ordered Ta0.5Nb0.5As2 (P2/m) (m/n superlattice, m = 1, n = 1) was studied in MACE-MPA-0 (machine-learned potential), where its V/N equals 18 Å³ per atom.
Within rev-vdW-DF2, GeBiSe (C2/m) is found to have a V/N of 30 Å³ per atom.
Within DFT-r2SCAN, Cu3Sn (P6_3/mmc) is found to have a V/N of 14 Å³ per atom. In experiments on Cu3Sn (Cmcm), the volume is 14.29 Å³/atom (293 K, diffraction).
BaCdBiH (P4/nmm) was studied in r²SCAN+D4, where its V/N equals 26 Å³ per atom.